Calculated properties

PBE predicts that Al<sub>2</sub>GaIn<sub>2</sub>P<sub>5</sub> [R3m] (+0.5% equibiaxial strain in (10-10)) has a calculated minimum direct energy gap of 1.194 eV.
HSE06@PBE predicts that InYF<sub>6</sub> [P4/mmm] (+1.5% equibiaxial strain in (110)) has a calculated minimum direct energy gap of 7.094 eV.
HSE06@PBE predicts that Zr<sub>2</sub>PbMgO<sub>6</sub> [Pmm2] has a calculated minimum direct energy gap of 4.528 eV.
HSE06@PBE gives Ru<sub>4</sub>Ge<sub>3</sub>C [R3] (+1.5% uniaxial strain parallel to [0001]) (remark: doubtful: the step to a band edge, which was taken from another method's bands, may not hold here) a calculated minimum direct energy gap of 0.564 eV.
HSE06@PBE gives GeSi<sub>3</sub>O<sub>8</sub> [C2] (-1% equibiaxial strain in (001)) a calculated minimum direct energy gap of 6.567 eV.
PBEsol gives Ge<sub>2</sub>Sc<sub>2</sub>STe<sub>4</sub> [Cm] a calculated minimum direct energy gap of 0.877 eV.
LAK gives löllingite (iron diarsenide) a calculated minimum direct energy gap of 0.850 eV.
PBEsol predicts that α-trisilicon tetranitride (-1% uniaxial strain parallel to [1-100]) has a calculated minimum direct energy gap of 4.655 eV. In the lab, unstrained Si3N4 (P31c) shows an optical gap of 5.6 eV (powder, diffuse reflectance edge).
HSE06@PBE gives MoWS<sub>4</sub> [Pm] (-0.5% equibiaxial strain in (001)) a calculated minimum direct energy gap of 2.066 eV. When unstrained Mo0.5W0.5S2 (alloy, P63/mmc) is measured, the smallest direct gap is 1.86 eV (300 K, A exciton transition energy, exciton binding not added).
HSE06@PBE predicts that an ultrathin sheet of ZnGeBr<sub>5</sub>Cl has a calculated minimum direct energy gap of 2.726 eV.
HSE06 gives Zr<sub>2</sub>LaNaO<sub>6</sub> [Imm2] a calculated minimum direct energy gap of 5.440 eV.
HSEsol gives Pb<sub>2</sub>Sb<sub>2</sub>O<sub>5</sub> [P-3m1] a calculated minimum direct energy gap of 0.854 eV.
r²SCAN+D3(BJ)-ATM predicts that ZnMgO<sub>2</sub> [Pmc2<sub>1</sub>] has a calculated minimum direct energy gap of 2.660 eV. Experiment gives ZnMgO2 (alloy, P63mc) a band gap of 4.5 eV (film).
PBE0 gives GaAl6P7 [Cm] (-1% biaxial strain in the (010) plane) a calculated minimum direct energy gap of 3.178 eV.
HSE06@PBE predicts that Zr3HfO8 [P4/mmm] (at 3 GPa) has a calculated minimum direct energy gap of 5.452 eV.
optB88-vdW predicts that Ca2ZnN2 [I4/mmm] (+1.2% uniaxial strain along [110]) has a calculated minimum direct energy gap of 1.024 eV. As measured, unstrained Ca2ZnN2 (crystalline Ca2ZnN2, I4/mmm) has a smallest direct gap of 1.9 eV (powder).
HSE06@PBE predicts that AlBiO<sub>3</sub> [R3m] (+0.5% equibiaxial strain in (0001)) has a calculated minimum direct energy gap of 4.037 eV.
PBEsol predicts that ordered Ba0.5Ca0.5TiO3 [P4/mmm] ((110)-plane biaxial strain: +4.5%) has a calculated minimum direct energy gap of 1.656 eV.
HSE06@PBE gives rhombohedral silver bismuth diselenide a calculated minimum direct energy gap of 1.297 eV.
PBEsol predicts that Ga<sub>3</sub>InSe<sub>3</sub>S [P3m1] (+1% equibiaxial strain in (0001)) has a calculated minimum direct energy gap of 0.434 eV.
HSE03 gives InLiCs<sub>2</sub>Cl<sub>6</sub> [Fm-3m] a calculated minimum direct energy gap of 3.876 eV.
r²SCAN predicts that magnesium monoxide (MgO) [P4<sub>2</sub>/mnm] has a calculated minimum direct energy gap of 4.171 eV. In the lab, MgO (Fm-3m) shows a band gap of 7.8 eV (direct).
PBE+D3(BJ) gives WSSe [P-3m1] (-1% uniaxial strain along [11-20]) a calculated minimum direct energy gap of 1.770 eV. Experiment gives WSSe (alloy, P63/mmc) an optical gap of 1.77 eV (1 layer, micro-photoluminescence peak).
HSE06@PBE predicts that diniobium pentoxide (Nb<sub>2</sub>O<sub>5</sub>) [Pmmn] (+0.75% equibiaxial strain in (010)) has a calculated minimum direct energy gap of 4.988 eV. Experiment gives unstrained Nb2O5 (orthorhombic, Pbam) a band gap of 3.5 eV.